PBEsol run on cadmium telluride (CdTe) finished: calculated maximum bandgap in the neighbourhood of the Fermi energy = 0.649 eV, calculated gap between the highest occupied and lowest unoccupied levels = 0.649 eV; vs measured: band gap 1.51 eV (single crystal, 300 K, optical absorption)
AM05 run on UScS3 [Cmcm] finished: mean density of states in a window of roughly ±0.4 eV centred on EF = 1.387 states/eV per atom, spin polarization near the Fermi level = 81.57 %, highest spin moment of any atom = 2.237 μB
HSE06 run on ordered GeS0.375Te0.625 [Pm] finished: calculated maximum bandgap in the neighbourhood of the Fermi energy = 0.250 eV, calculated gap between the highest occupied and lowest unoccupied levels = 0.250 eV
r2SCAN run on Ca2MnSnSe4 [P2/m], neutral V_Ca (site 2 of 2), supercell of 32 atoms (remark: doubtful) finished: total magnetic moment per cell = 18 μB
PBEsol run on GeBiSbTe4 [P2], neutral Te_i, relative to the pure elements, supercell of 28 atoms finished: ΔEf = 0.60 eV
r2SCAN run on TaV2Ru [F-43m] finished: average volume per atom = 14.4 Å³/atom
PBEsol run on orthorhombic SrCuO2, F_O (3-fold site), 1 in every 16 substituted finished: mean density of states in a window of roughly ±0.4 eV centred on EF = 0.217 states/eV per atom
r2SCAN+rVV10 run on RhBi4 [C2/m] finished: mean density of states in a window of roughly ±0.4 eV centred on EF = 0.512 states/eV per atom
HISS run on Ge2PtS2Te2, neutral Ge_Pt in a sheet, supercell of 35 atoms finished: EA = 5.15 eV
EV93 run on Ti3Pd [Pm-3n], Cd substituting for Pd, 1 in 8 finished: mean density of states in a window of roughly ±0.4 eV centred on EF = 1.317 states/eV per atom
PBEsol run on V2MnCo9 [P4/mmm], neutral Mn_Co (site 1 of 4), supercell of 48 atoms (remark: doubtful) finished: mean density of states in a window of roughly ±0.4 eV centred on EF = 1.158 states/eV per atom, spin polarization near the Fermi level = 20.80 %, total magnetic moment per cell = 2.803 μB, highest spin moment of any atom = 1.870 μB
r2SCAN run on BaSn2Te3 [P-3m1] (remark: doubtful: it includes the strain energy of another functional's geometry) finished: formation energy from the elements = -0.81 eV per atom
PET-OMAD-S (machine-learned potential) run on Mg2Sc2Cu [I4/mmm] finished: average volume per atom = 20.3 Å³/atom
EAM (force field) run on CoPt4Pd [P4/mmm] finished: average volume per atom = 14.2 Å³/atom
M11-L run on HfZrWTiTe8 [C2] finished: mean density of states in a window of roughly ±0.4 eV centred on EF = 0.577 states/eV per atom
rVV10 run on indium(III) sulfide (In2S3) [Cm], 2D sheet, 3L (remark: doubtful) finished: conduction-band effective mass = 0.40 mₑ
HSE06 run on ordered AuIn0.5Al0.5Te2 [I-42m] finished: average volume per atom = 31.5 Å³/atom
HSE06 run on RuPtNi2 [I-4m2] (remark: doubtful: it includes the strain energy of another functional's geometry) finished: formation energy from the elements = 0.13 eV per atom
PET-OMat-S (machine-learned potential) run on CoNi5 (11-20) [P-6m2], 3.7 Å thick film finished: surface energy σ = 2.41 J m-2
PBEsol run on yttrium disilicide (YSi2) [P6/mmm], Na_Si, doped with 4.17% sodium finished: mean density of states in a window of roughly ±0.4 eV centred on EF = 0.466 states/eV per atom
vdW-DF2 run on VPd2, film with its surfaces parallel to the (100) planes, roughly 12 Å in thickness, outermost Pd sites occupied by Pt finished: workfunction = 5.17 eV
HISS run on elpasolite Rb2NaCrF6 (110), 11.9 Å thick film finished: highest spin moment of any atom = 2.591 μB
PBEsol run on ilmenite zinc metastannate, Ti_Sn, 1 in every 8 substituted finished: calculated maximum bandgap in the neighbourhood of the Fermi energy = 1.734 eV, calculated gap between the highest occupied and lowest unoccupied levels = 1.734 eV; vs measured: undoped ZnSnO3 (R-3): band gap 3.7 eV (powder, optical absorption)
r2SCAN run on Sn2HgBi2 (100) [P-1], 17.6 Å thick film finished: mean density of states in a window of roughly ±0.2 eV centred on EF = 0.444 states/eV per atom
PET-OMAD-S (machine-learned potential) run on W6Ag [R-3] finished: average volume per atom = 15.8 Å³/atom
SOGGA run on Pd3Au4Bi [I4/mmm], neutral V_Au, relative to the pure elements, supercell of 32 atoms (remark: doubtful: it includes the strain energy of another functional's geometry) finished: ΔEf = 1.32 eV
EAM (force field) run on TiTaMo3 (100) [Fmm2], 9.5 Å thick film finished: surface energy σ = 2.28 J m-2
r2SCAN+SOC run on hafnium digermanide (HfGe2) [P6_222], (0001) slab, 7.0 Å thick film (remark: doubtful) finished: mean density of states in a window of roughly ±0.2 eV centred on EF = 0.623 states/eV per atom
SevenNet-l3i5 (machine-learned potential) run on Ti4VN4 (001) [I4/m], 6.3 Å thick film finished: surface energy σ = 1.82 J m-2
PET-OMat-S (machine-learned potential) run on Ti3Sb [I4/mcm] finished: average volume per atom = 18.5 Å³/atom; vs measured: Ti3Sb (Pm-3n): volume 17.76 Å³/atom (diffraction)
optB88-vdW run on MnTe2 [Cmcm], Al substituting for Mn, 1 in 8 (remark: doubtful: it includes the strain energy of another functional's geometry) finished: substitution energy = 0.03 eV
AM05 run on Zr2TiNi (110) [P4mm], 4.4 Å thick film finished: surface energy σ = 1.86 J m-2